| formula | space group | case | theory | result | experiment |
|---|---|---|---|---|---|
| YbFe6Ge6 | P6/mmm | - | r2SCAN | maximum atomic magnetic moment μ_max 2.56 μ_B; μ_0M 0.00 T; modulus of the electron spin polarization P(E_F) 0.00 %; FM stabilisation energy against the most favourable competing order -23 meV per magnetic atom | ordered moment = 1.5 μB (for Fe, roughly, below 63 K, by neutron diffraction, on a single crystal) |
| FeAlTiO5 | Cmc2_1 | gap: HSE06, wavelength: 589, thickness: 500 | r²SCAN+U with independent particles and HSE06's gap, at 589 nm | real part of the refractive index at 589 nm (provided the direct gap exceeds the photon energy) 2.13; birefringence at 589 nm (if below the direct band gap) 0.104 | - |